DFT results

We ran DFT-r2SCAN on monoclinic Nb$_2$VMo$_2$ReAl$_2$ (C2) and found that its density is 9.01 g/cc, its signed distance to the hull of all other phases (positive above) is 52 meV per atom, its atomisation energy per atom is 5.74 eV/atom and its electronic density of states at the Fermi level N(E$_F$) is 0.52 per eV per atom. We ran DFT-r2SCAN on B2 IrAl and found that its net magnetization is 0.00 μB per atom. When tetragonal Pb$_2$TiO$_6$ (P4$_2$/mnm) is calculated with r²SCAN+U, the enthalpy of formation is -1.77 eV/atom. When Pd4S (P-421c) is calculated with DFT-r2SCAN, the volume is 14.9 Å³/atom. We ran r²SCAN+rVV10 on Ta9As (P4/nmm) and found that its shear elastic modulus is 73 GPa and its E-modulus is 190 GPa. We ran Ziman's formula (on r²SCAN's electron-phonon coupling, with PBEsol's spin-orbit correction) on rhombohedral Hf$_2$CN (R$\bar{3}$m) (spin-orbit: if heavy) and found that its d ln ρ$_e$-ph/dT at T = 300 K (r2SCAN, SOC-corrected where applicable) is 0.457 % per K. When CdGeN2 (I-42d) is calculated with a fit to the RPA's screening (on r²SCAN's bands), the inverse screening length is 1.40 Å⁻¹. When Ag2In2Te3Se (C2) (temperature: 300) is calculated with derived from AMSET without the carriers' screening of phonons (r²SCAN's bands fitted to HSE06's, with spin-orbit coupling), and from the phonons' Boltzmann equation (r²SCAN), the p-type zT_max at 900 K with κ$_{lat}$ extrapolated from 300 K is 1.66. We ran MPB, on r²SCAN with the gap of HSE06 on La4HfTiNb2O6N6 (P1) (gap: HSE06, wavelength: 633, height: 127) and found that its minimum pitch between two waveguides at 633 nm is 582 nm. We ran DFT-r2SCAN on Sr2Rh (I4/mcm) and found that its density is 4.97 g/cc, its signed distance to the hull of all other phases (positive above) is 69 meV per atom, its atomisation energy per atom is 3.15 eV/atom and its electronic density of states at the Fermi level N(E$_F$) is 0.63 per eV per atom. We ran DFT-r2SCAN on rhombohedral CaCu$_4$P$_2$ (R$\bar{3}$m) and found that its density is 5.75 g/cc, its signed distance to the hull of all other phases (positive above) is 38 meV per atom, its atomisation energy per atom is 3.97 eV/atom and its electronic density of states at the Fermi level N(E$_F$) is 0.19 per eV per atom. We ran DFT-r2SCAN on the (103) surface of YRhC (P42/mmc) and found that its work function is 3.52 eV. When monoclinic Ca$_3$MgB$_8$O$_{16}$ (Pc) is calculated with G0W0@r²SCAN, the calculated smallest direct gap from G0W0 with spin-orbit coupling is 9.09 eV and the calculated energy of the minimum direct gap above E$_g$ in G₀W₀ with SO coupling is 0.15 eV. When KLuMg6S8 (R-3m) is calculated with DFT-r2SCAN, the enthalpy of formation is -1.76 eV/atom. When a (0001) slab of rhombohedral Lu$_2$Cu$_3$Zn$_8$Al$_6$ (R$\bar{3}$m) is calculated with DFT-r2SCAN, the surface formation energy is 1.14 J/m^2. We ran DFT-r2SCAN on Sc2SbTe (P63/mmc) and found that its shear elastic modulus is 41 GPa and its E-modulus is 104 GPa. When hexagonal V$_2$MoC$_3$ (P6$_3$/mmc) is calculated with DFT-r2SCAN, the bulk modulus K is 332 GPa. When tetragonal HfRhCu$_2$ (I4/mmm) is calculated with Eliashberg theory (on r²SCAN's linear response, with PBEsol's spin-orbit correction), the Sommerfeld coefficient γ (r2SCAN, SOC-corrected where applicable) is 3.76 mJ/(mol K²), the anisotropic Eliashberg T$_c$ (r2SCAN, with any spin-orbit correction) is 0.0 K, the electron-phonon interaction constant λ is 0.20, the superconducting critical temperature T$_c$ (isotropic Migdal–Eliashberg, r2SCAN, with any spin–orbit coupling correction) is 0.0 K, the r2SCAN λ⟨ω²⟩ with spin-orbit correction where applied is 52 meV² and the ω$_{log}$ (r2SCAN, with any SOC correction) is 13.0 meV. We ran r²SCAN+U on tetragonal CuAu$_2$O$_4$ (I4$_1$/a) and found that its shear elastic modulus is 53 GPa and its E-modulus is 139 GPa. We ran r²SCAN+rVV10 on rhombohedral Sn$_3$IrF$_3$ (R3m) and found that its density is 7.38 g/cc and its atomisation energy per atom is 4.65 eV/atom. We ran TASK on tetragonal Cd$_2$Ga$_4$SiP$_4$S$_4$ (P$\bar{4}$) and found that its excess of the minimum direct energy gap over E$_g$ (DFT, TASK functional) is 0.02 eV. When Sc2TaB6 (P6/mmm) (spin-orbit: if heavy) is calculated with Ziman's formula (on r²SCAN's electron-phonon coupling, with PBEsol's spin-orbit correction), the d ln ρ$_e$-ph/dT at T = 300 K (r2SCAN, SOC-corrected where applicable) is 0.511 % per K. We ran r²SCAN+rVV10 on AgAl2SbTe2 (I-4m2) and found that its calculated band gap E$_g$ is 1.01 eV. We ran DFT-r2SCAN on the (101) surface of YCoN (P42/mmc) and found that its surface formation energy is 1.61 J/m^2. When GaTaO4 (Pnc2) is calculated with DFT-r2SCAN, the calculated band gap E$_g$ is 3.98 eV. Experimentally, GaTaO4 (P2/c) has a band gap of 4.61 eV (powder, diffuse reflectance). We ran DFT-r2SCAN on cubic NiPd$_3$O$_8$ (P4$_3$32) and found that its volume is 12.3 Å³/atom. When orthorhombic IrPd$_2$PtCu$_4$As (Amm2) is calculated with r²SCAN+rVV10, the net magnetization is 0.00 μB per atom. When CaLaSiI3 (P-3m1) is calculated with r²SCAN, from the optical spectrum, the plasma frequency of the conduction electrons is 2.22 eV. We ran DFT-r2SCAN on tetragonal ScFeRh$_2$ (P4/mmm) and found that its volume is 14.8 Å³/atom. When monoclinic Lu$_2$Si$_2$O$_7$ (P2$_1$/c) is calculated with r²SCAN, quasi-harmonic to first order, the average linear CTE at 300 K (r2SCAN) is 2.2 10⁻⁶/K, the r²SCAN mean coefficient of linear thermal expansion (CLTE) between 300 and 1000 K is 3.3 10⁻⁶/K, the thermodynamic Gruneisen parameter γ$_{th}$ at T = 300 K from the r2SCAN meta-GGA is 0.43 and the r2SCAN thermal pressure coefficient at 300 K is 0.98 MPa/K. In the lab, Lu2Si2O7 (C2/m) shows a linear thermal expansion coefficient of 5.4 10⁻⁶/K (polycrystal, 295 to 1523 K, dilatometry up to 1250 °C). We ran DFT-HSE06 on orthorhombic Li$_3$MgZrNb$_3$W$_4$O$_{24}$ (Pmm2) and found that its calculated band gap including spin-orbit coupling is 3.67 eV. When orthorhombic BaHgGeTe$_4$ (Ama2) (temperature: 300) is calculated with DFT-r2SCAN, the lattice thermal conductivity κ$_L$ in the c direction at 300 K from the phonon BTE with the r2SCAN functional is 0.51 W/(m K).